Computed values

- Li2SiN2 [Pna21]: HSE06 computed E_g (direct) 6.02 eV
- vacancy-ordered double perovskite rubidium hexachloropalladate: HSE06 computed E_g (direct) 2.30 eV
- Li5CoCl8 [Immm]: r2SCAN+U computed E_g (direct) 1.02 eV
- Ti2SnS5 [P21/m]: HSE06 computed E_g (direct) 0.97 eV
- Li3Ni2CoO6 [C2]: r2SCAN computed E_g (direct) 0.72 eV
- lanthanum chromite [R-3]: PBE computed E_g (direct) 1.54 eV [experiment: LaCrO3 (orthorhombic, Pnma): optical gap = 3.4 eV (optical measurement)]
- CaMnIrO6 [P-31c]: r2SCAN computed E_g (direct) 0.91 eV
- NiPdF4 [P-421m]: r2SCAN computed E_g (direct) 1.85 eV
- defect chalcopyrite cadmium gallium telluride: HSE06 computed E_g (direct) 1.86 eV
- Si2O3ClF [P3]: HSE06 computed E_g (direct) 7.57 eV
- LiCuSe [P4/nmm]: r2SCANh computed E_g (direct) 1.82 eV, crystallographic density D_x 5.23 g/cm3
- BaThBr6 [C2/c]: HSE06 computed E_g (direct) 4.98 eV
- Dion–Jacobson RbNdTa2O7 [P4/mmm]: HSE06 (remark: 4f levels left out) computed E_g (direct) 4.03 eV
- Li2Cu3AlO6 [C2/m]: r2SCAN computed E_g (direct) 0.63 eV
- defect chalcopyrite CdAl2Se4 [I-4]: HSE06 computed E_g (direct) 3.08 eV [experiment: band gap = 3.08 eV (13 K, optical energy gap)]
- Cs2PbSnI6 [Fm-3m]: HSEsol computed E_g (direct) 1.06 eV, crystallographic density D_x 4.69 g/cm3 [experiment: Cs2PbSnI6 (alloy, Pnma): band gap = 1.35 eV (film, optical absorption onset)]
- CsReCl4 [I4/mcm]: HSE06 computed E_g (direct) 3.49 eV
- CsRu(AsO4)2 [C2/m]: r2SCAN computed E_g (direct) 0.84 eV
- LiLaTiO4 [I4mm]: HSE06 computed E_g (direct) 4.14 eV, crystallographic density D_x 4.87 g/cm3, E_compound − E_competing phases 118 meV per atom
- ordered InSe0.5S0.5 [R3m]: HSE06 computed E_g (direct) 1.48 eV
- RbSnP [P63mc]: HSEsol computed E_g (direct) 1.30 eV, crystallographic density D_x 4.29 g/cm3, E_compound − E_competing phases -28 meV per atom
- lithium bifluoride [R-3m]: HSE06 computed E_g (direct) 10.58 eV, crystallographic density D_x 2.24 g/cm3, E_compound − E_competing phases -21 meV per atom [experiment: density = 2.22 g/cm³]
- KMg4AsP2 [R-3m]: HSE06 computed E_g (direct) 2.15 eV
- K3Bi2Br9 [P321]: HSE06 computed E_g (direct) 3.50 eV